* Cd₂Mg₂S₂TeSe in Pm, no. 6: GGA-PBEsol onset of strong absorption (10 per μm) 3.062 eV, reflectance at 589 nm 22.07 %, refractive index at 589 nm 2.761, extinction coefficient at 589 nm 0.164, refractive index at 193 nm 2.003, extinction coefficient at 193 nm 1.755
* Al2SnSe in I-42d: r²SCAN (remark: doubtful) mean electron mass 0.11 electron masses
* SnHgAg₂STe₃ in Cm, no. 8, under biaxial strain of -0.8% in the (010) plane: r²SCAN volume 31 Å³ per atom
* PoSe₂ in C2/m, no. 12: optB88-vdW (remark: without LO-TO splitting) top optical phonon 162 cm⁻¹
* dinickel boride (Ni₂B) in I4/mcm, no. 140, +0.5% strain applied along the [001] axis: GGA-PBEsol volume 9 Å³ per atom [measured: unstrained Ni2B (I4/mcm): volume 8.82 Å³/atom (diffraction)]
* Ir₂FeNb in P4/mmm, no. 123: HSE (remark: doubtful) bulk modulus 266 GPa
* Ni₃Co₄Pt in Pmm2, no. 25, under biaxial strain of -2% in the (010) plane: GGA-PBEsol longest distance from Pt to its first shell of neighbours 2.574 Å, strain normal to the (010) plane 2.339 %
* FeLuNO in P4/mmm, no. 123, parallel spin alignment: AM05 net moment 1.0 μB per atom
* Cu₆WTi₂ in P6/mmm, no. 191, under 4.5 GPa: LDA (VWN) density of states within about 0.2 eV of the Fermi level 0.358 states/eV per atom
* NbTiN in P4/nmm, no. 129: GGA-PBEsol (remark: without LO-TO splitting) top optical phonon 610 cm⁻¹
* C₂₀H₈F₂Mn₂O₈S₂ in P-1, no. 2: r2SCAN+rVV10 bulk modulus 12 GPa
* MAX-phase GaTi₂C, under biaxial strain of -1.5% in the (11-20) plane: r²SCAN density of states within about 0.2 eV of the Fermi level 0.326 states/eV per atom, energy relative to the unstrained cell 6.954 meV/atom, mean in-plane stress, positive in tension -5.449 GPa
* C14H24Ge2 in C2/m, at 4 GPa: HSE06+BSE binding energy of the lowest direct exciton 1.705 eV, refractive index at 589 nm with excitons 1.885
* BiCl3 in Pmmn: optPBE-vdW volume 30 Å³ per atom [measured: BiCl3 (Pna21): volume 27.58 Å³/atom (diffraction)]
* KHBr₂ in I4/mcm, no. 140, [001]–[100] shear strain: +1.5%: GW (G0W0 from r2SCAN) calculated smallest direct gap 6.963 eV
* C₁₀H₁₀Br₄N₂Pt in C2/m, no. 12, with the lattice vectors of C₁₀H₁₀Cl₄N₂Pt: HISS (remark: doubtful) hole mass (harmonic mean over directions) 1.716 m_e
* Sn₄PdNiOs₂Ta₄ in I-4, no. 82: MACE-MPA-0 (machine-learned potential) energy of formation -0.1 eV per atom
* NiLaAs₂ in P4/nmm, no. 129, under biaxial strain of -1% in the (001) plane: r2SCAN+SOC density of states within about 0.2 eV of the Fermi level 0.727 states/eV per atom
* Si₃CSe₈ in C2, no. 5: r²SCAN density 3.416 g/cm³, mean distance to the nearest neighbour 2.161 Å, lattice constant a 8.534 Å, lattice constant b 15.08 Å, lattice constant c 5.893 Å, β of the conventional cell 111.0 °
* tetragonal urea (CH₄N₂O), under 2 GPa: GLLB-SC mean electron mass 2.78 electron masses
* SnSr₂GeO₆ in C2/m, no. 12, with the lattice vectors of Sr₂SnRuO₆: r²SCAN calculated smallest direct gap 1.409 eV
* ordered Sn₀.₅Si₀.₅P in I-42d, no. 122: PET-MAD-S 1.6 (machine-learned potential) (remark: without LO-TO splitting) top optical phonon 484 cm⁻¹
* Al₄Ti₂Y in I4/mmm, no. 139: DFT-LDA density of states within about 0.2 eV of the Fermi level 1.042 states/eV per atom
* Bi₂VZr₃Sc₃ in P-62m, no. 189: SOGGA density of states within about 0.2 eV of the Fermi level 0.973 states/eV per atom
* Hg₂Sr₃P₄ in C2/m, no. 12, under biaxial strain of +1% in the (010) plane: PET-OMat-S (machine-learned potential) energy relative to the unstrained cell 1.384 meV/atom, mean in-plane stress, positive in tension 0.841 GPa
* Pt₃Pd₃Co in R3m, no. 160, AFM, alternating (0001) planes: GGA-PBEsol volume 14 Å³ per atom
* Pt₃Te₂ in R32, no. 155, under biaxial strain of +1.5% in the (11-20) plane: WC volume 21 Å³ per atom
* NiPd₅ in P-62m, no. 189: HSE energy of formation -0.1 eV per atom
* Zn3HgSe4 in Fmm2, Aem2 order: r²SCAN energy relative to the Pmm2 order -2.972 meV/atom
* SnTl₂Se₃ in P-1, no. 2: SOGGA (remark: doubtful: it includes the strain energy of another functional's geometry) energy of formation -0.3 eV per atom
* Ti₄B₃C in Pm-3m, no. 221: MS2 density of states within about 0.2 eV of the Fermi level 0.497 states/eV per atom
* InCoTiTa in P4mm, no. 99, with the lattice vectors of HfTiCoIn: PBEsol+SOC density of states within about 0.2 eV of the Fermi level 0.939 states/eV per atom, largest spin moment on one atom 0.836 μB, largest orbital moment on one atom, in size 0.053 μB